Measurements on Fe (δ, Im-3m) find a mean surface energy of 2.08 J/m² (at the melting point).
Q: What does MEAM (force field) give for a (001)-oriented bcc Fe surface (18.4 Å film)?
A: The γ_surf is 2.5 J/m2.

Experimentally, Mg0.5Zn0.5O (alloy) has a band gap of 4.5 eV (film, metastable solid solution).
Q: What does DFT-LDA give for ZnMgO2 (C2/m)?
A: The calculated largest energy gap near the Fermi level is 2.283 eV and the calculated energy gap between occupied and unoccupied states is 2.283 eV.

In the lab, Al2O3 (phase not stated) shows a mean surface energy of 0.905 J/m² (polycrystal).
Task: estimate the SevenNet-l3i5 (machine-learned potential) result for a (100)-oriented theta-Al2O3 surface (C2/m) (17.4 Å film).
Answer: γ_surf 0.6 J/m2

In the lab, unstrained ZnS (β (cubic)) shows a band gap of 3.6 eV (direct).
Q: What does PBE0@PBE give for ZnS (I-4m2) (under -1.2% of biaxial strain in the (001) plane)?
A: The calculated largest energy gap near the Fermi level is 3.893 eV and the calculated energy gap between occupied and unoccupied states is 3.893 eV.

Task: estimate the PET-OMAD-S+D3(BJ) (machine-learned potential) result for SrCaAsBr (P4/mmm).
Answer: bulk modulus K 39 GPa

Q: What does DFT (PBE) give for a (11-20)-oriented AlCuLi2As2 surface (R3m) (8.3 Å film)?
A: The conduction band minimum below the vacuum level is 3.2 eV.

Measurements on ZnTe (zincblende, F-43m) find an electron affinity of 3.53 eV (300 K).
Task: estimate the DFT (PBE) result for a (110)-oriented zinc blende ZnTe surface (10.6 Å film).
Answer: conduction band minimum below the vacuum level 2.8 eV

Task: estimate the DFT (PBEsol) result for a (101)-oriented ThCr2Si2-type Co2SrP2 surface (I4/mmm) (7.1 Å film).
Answer: γ_surf 1.3 J/m2

Q: What does DFT (PBEsol) give for a (010)-oriented Al2Ga3As5 surface (Cm) (6.0 Å film)?
A: The γ_surf is 0.8 J/m2.

Q: What does DFT (PBEsol) give for Pd5Co2Fe (Pm)?
A: The net magnetic moment μ is 1.0 μB/atom.

Q: What does HSE06 hybrid DFT give for the neutral point defect Ti_i in TiP2S6 (Fdd2) (36-atom cell) (remark: doubtful)?
A: The calculated largest energy gap near the Fermi level is 0.820 eV.

Task: estimate the SevenNet-0 (machine-learned potential) result for the point defect O_F in rock salt LiF (1 in 27).
Answer: substitution energy E_sub 3.6 eV

Task: estimate the r2SCAN meta-GGA result for SrEuSi2Ge2 (Imm2).
Answer: spin polarization near the Fermi level 73.20 % and largest single-site spin moment (m_max) 6.455 Bohr magnetons

Task: estimate the DFT-LDA result for a neutral O interstitial in WMo3Se8 (P-6m2) (36-atom cell, from the pure elements) (remark: doubtful: it includes the strain energy of another functional's geometry).
Answer: formation enthalpy -0.2 eV

Q: What does DFT (PBE) give for a (11-20)-oriented V2ZrCN2 surface (P3m1) (9.1 Å film)?
A: The average DOS within approximately ±0.2 eV of the Fermi level is 0.540 states/eV per atom.

Task: estimate the r2SCAN meta-GGA result for the neutral point defect V_Si (site 3 of 5) in PbSi5C6 (Pm) (24-atom cell) (remark: doubtful: the cell, or its vacuum, may be too small for this result).
Answer: average outward displacement of the defect's nearest neighbors 0.210 Å and largest host-atom relaxation distance 0.834 Å

Q: What does r2SCAN meta-GGA give for the (100) surface of In2AlP2Sb (Imm2) (10.5 Å film)?
A: The ionization energy is 5.1 eV.

Task: estimate the DFT (PBE) result for HfPtGe2 (Pmn21).
Answer: average DOS within approximately ±0.2 eV of the Fermi level 0.387 states/eV per atom

Task: estimate the HSE06@PBE result for a (11-20)-oriented Cd2PI surface (R3m) (4.3 Å film).
Answer: calculated band gap Eg 3.0 eV

Task: estimate the r2SCAN meta-GGA result for AcLa (P4/mmm) (remark: doubtful: the cell and its end members may not have kept one structure).
Answer: enthalpy of mixing ΔH_mix with respect to pure Fm-3m actinium and Fm-3m lanthanum 6.599 meV per atom

Task: estimate the SevenNet-l3i5 (machine-learned potential) result for In2GaSb3 (Pm).
Answer: bulk modulus K 34 GPa

Q: What does revPBE+D3(BJ) give for the point defect Ga_Ge in GeSiO4 (P-42_1m) (1 in 4)?
A: The substitution energy E_sub is 0.8 eV.

Task: estimate the DFT (PBE) result for the point defect F_O (site 2 of 3) in AlMnO3 (P-1) (1 in 18).
Answer: total spin magnetic moment of the cell 1 Bohr magnetons and largest single-site spin moment (m_max) 3.788 Bohr magnetons

Task: estimate the PET-OMat-S (machine-learned potential) result for a neutral N interstitial in Sc2GaAlN4 (P3m1) (32-atom cell, from the pure elements).
Answer: formation enthalpy 2.5 eV

Q: What does PBE+D3(BJ) give for Sb4S4BrI3 (Pm)?
A: The a-axis length is 8.385 Å, the lattice constant b is 4.027 Å and the lattice parameter c is 10.02 Å.

Q: What does DFT (PBEsol) give for a (110) film of LaAu (about 10 Å thick, with Sc for the outermost La)?
A: The average distance from each atom to its closest neighbor is 2.860 Å, the out-of-plane distance between the outermost atoms is 7.287 Å and the nearest-neighbour separation between a substitutional atom and the host film is 2.723 Å.

Q: What does HSE03 give for a sheet of NiClI (R3m) (1 layer)?
A: The calculated band gap Eg is 1.9 eV.

Q: What does DFT (PBEsol) give for a sheet of Al5InTeSe3S2?
A: The average two-dimensional elastic modulus E2D is 66.10 N/m.

When WS2 (R3m) is measured, the optical gap is 2.0 eV (nanostructure, 1 layer, 295 K, photoluminescence).
Q: What does PBE0@PBE give for an atomically thin sheet of 3R-WS2 (R3m) (2 layers)?
A: The calculated band gap Eg is 2.6 eV.

Q: What does DFT (PBE) give for a (001)-oriented NbTi2N3 surface (I4/mmm) (12.8 Å film)?
A: The work function Φ is 3.2 eV.

In the lab, CrCuS2 (R3m) shows an ordered moment of 2.37 μB (for Cr, by neutron diffraction).
Q: What does r2SCAN meta-GGA give for CrCuS2 (R3m)?
A: The largest single-site spin moment (m_max) is 2.778 Bohr magnetons.

Task: estimate the HSE06 hybrid DFT result for a (010)-oriented NbTaP2 surface (Cm) (5.0 Å film).
Answer: work function Φ 4.7 eV